First-principles data

* calcium carbide (space group I4/mmm), +0.8% (100) biaxial strain: PBEsol V/N 15.6 A^3/atom; vs observed: unstrained CaC2 (P-1): volume 16.32 Å³/atom (diffraction)
* Li2CN2 (space group I4/mmm), +3% biaxial strain in the (001) plane: r2SCAN V/N 12.1 A^3/atom; vs observed: unstrained Li2CN2 (I4/mmm): volume 11.78 Å³/atom (diffraction)
* cubic magnesium silicide, +1% (110) biaxial strain: r2SCAN V/N 21.5 A^3/atom; vs observed: unstrained Mg2Si (Fm-3m): volume 21.34 Å³/atom (diffraction)
* Ba$_2$NF (space group R-3m): PBEsol V/N 22.5 A^3/atom
* beta-Li3N (space group P63/mmc), -3% uniaxial strain along [1-100]: PBEsol V/N 8.3 A^3/atom; vs observed: unstrained Li3N (P6/mmm): volume 11.36 Å³/atom (diffraction)
* zinc-blende beryllium sulfide (space group F-43m), +0.5% [110] uniaxial strain: PET-OMAD-S (machine-learned potential) V/N 14.2 A^3/atom
* body-centered cubic tin: PET-MAD-S 1.6 (machine-learned potential) V/N 26.6 A^3/atom; vs observed: Sn (I41/amd): volume 27.05 Å³/atom (diffraction)
* brucite MgH$_2$O$_2$ (space group P-3m1), P = 1.5 GPa: PBEsol+D3(BJ) V/N 7.4 A^3/atom; vs observed: MgH2O2 (P-3m1) at ambient pressure: volume 8.15 Å³/atom (diffraction)
* carbon (space group Fd-3m), P = 20 GPa: PET-OMAD-S (machine-learned potential) V/N 5.4 A^3/atom; vs observed: C (Fd-3m) at ambient pressure: volume 5.67 Å³/atom (323 K, diffraction)
* B2 cobalt aluminide: RPBE V/N 11.8 A^3/atom
* WC-type molybdenum monocarbide, P = 5 GPa: PBEsol V/N 10.0 A^3/atom
* W3Nb (space group Pm-3m): LDA V/N 16.1 A^3/atom
* CdHgZnTe$_3$ (cadmium mercury zinc telluride) (space group P3m1): LDA V/N 31.2 A^3/atom
* cuprite (cuprous oxide), +0.5% [001] uniaxial strain: PBE+D3(BJ) V/N 13.1 A^3/atom; vs observed: unstrained Cu2O (Pn-3m): volume 12.96 Å³/atom (diffraction)
* cubic aluminum phosphide: RPBE V/N 21.3 A^3/atom
* NbWMo$_2$ intermetallic (space group Fm-3m): PBEsol V/N 15.9 A^3/atom
* K3OI (space group Pm-3m), at 2 GPa: PBEsol V/N 27.0 A^3/atom; vs observed: K3OI (Pm-3m) at ambient pressure: volume 29.49 Å³/atom (diffraction)
* TiTa$_2$C$_3$ (titanium tantalum carbide) (space group I4/mmm): PET-OMat-S (machine-learned potential) V/N 10.9 A^3/atom
* A7 antimony, P = 0.5 GPa: PBEsol+D3 V/N 28.8 A^3/atom; vs observed: Sb (R-3m) at ambient pressure: volume 30.20 Å³/atom (diffraction)
* B2 MgLa: SevenNet-l3i5 (machine-learned potential) V/N 31.2 A^3/atom; vs observed: volume 31.29 Å³/atom (diffraction)
* rock-salt barium sulfide (space group Fm-3m): r2SCAN V/N 33.1 A^3/atom; vs observed: volume 32.58 Å³/atom (diffraction)
* tetragonal silicon disulfide, -1.5% (001) biaxial strain: r2SCAN V/N 22.0 A^3/atom; vs observed: unstrained SiS2 (I-42d): volume 21.34 Å³/atom (diffraction)
* NbRh intermetallic (space group P4/mmm): PET-OMAD-S (machine-learned potential) V/N 15.3 A^3/atom; vs observed: volume 15.38 Å³/atom (diffraction)
* Sr$_2$ZnN$_2$ (strontium zinc nitride) (space group I4/mmm): PET-MAD-S 1.6 (machine-learned potential) V/N 18.9 A^3/atom; vs observed: volume 19.24 Å³/atom (diffraction)